DFT results

SnGeSe₂, two-dimensional structure, biaxial in-plane strain ε = +4%
functional: GGA-PBE
average electron effective mass: 0.24 m_e

InGa₃O₆ [#146], same cell size and shape as Al₃InO₆
functional: mBJ
average electron effective mass: 0.33 m_e

Sc₄GaN₅ [#12]
functional: GGA-PBEsol
average electron effective mass: 0.29 m_e

MoSeTe [#187]
functional: PW91
average electron effective mass: 0.71 m_e

Sr2BiNbO6 [I4/m]
functional: revTPSS
average electron effective mass: 0.60 m_e

Hf₃GeO₈ [#65], under 9 GPa
functional: r²SCAN
average electron effective mass: 0.74 m_e

CdSnO₂ [#99]
functional: r2SCAN+rVV10
average electron effective mass: 0.34 m_e

B₂O₃ [#167], (0001) plane strained biaxially by +1%
functional: r²SCAN
average electron effective mass: 0.66 m_e

InGaP₂ [#115]
functional: r²SCAN
average electron effective mass: 0.11 m_e
measured: InGaP2 (alloy, F-43m): electron mass 0.092 m_e (film, optically detected cyclotron resonance)

Bi₂S₃, two-dimensional structure, uniaxial strain of +6% parallel to the shortest primitive vector
functional: PBE+D3
average electron effective mass: 0.15 m_e

W₄S₅Se₃ [#156], -3% biaxial (0001) strain at constant perpendicular cell length
functional: GFN1-xTB (tight binding)
average electron effective mass: 0.70 m_e

Pb₃CdS₄ [#166], (0001) plane strained biaxially by +2%
functional: LDA
average electron effective mass: 0.15 m_e

WO₂F₂ [#26], +2% biaxial (100) strain at constant perpendicular cell length
functional: rev-vdW-DF2
remark: doubtful
average electron effective mass: 1.03 m_e

α-Si₃N₄, +1% biaxial (0001) strain at constant perpendicular cell length
functional: GFN1-xTB (tight binding)
average electron effective mass: 0.87 m_e
measured: Si3N4 (amorphous): electron mass 0.5 m_e (film, approximate value)

WMo3O12 [Pm], +5.4% shear strain between [100] and [001]
functional: GGA-PBE
average electron effective mass: 0.90 m_e

PbB₂GeO₆ [#148]
functional: GGA-PBEsol
average electron effective mass: 0.57 m_e

LiAuO [#70]
functional: r²SCAN
average electron effective mass: 1.25 m_e

HfZrSn₂Se₈, two-dimensional structure
functional: GGA-PBEsol
average electron effective mass: 0.47 m_e

antimonselite (Sb₂Se₃), (100) plane strained biaxially by +1%
functional: PBE+D3(BJ)
average electron effective mass: 0.30 m_e
measured: unstrained Sb2Se3 (Pnma): electron mass 2.2 m_e

Ca₂BiNbO₆ [#25]
functional: LDA
remark: doubtful
average electron effective mass: 2.32 m_e

Zn₇S₆Se [#44]
functional: LAK
average electron effective mass: 0.21 m_e

Mo3WTe8 [Imm2], -2% biaxial strain in the (010) plane
functional: r2SCAN+rVV10
remark: doubtful
average electron effective mass: 0.45 m_e

Si₂GeO₆ [#21], +2% biaxial (010) strain at constant perpendicular cell length
functional: PBE+D3(BJ)
average electron effective mass: 0.54 m_e

ScBi₂FeO₆ [#146], (0001) plane strained biaxially by +2%
functional: PBE+U
remark: doubtful
average electron effective mass: 4.12 m_e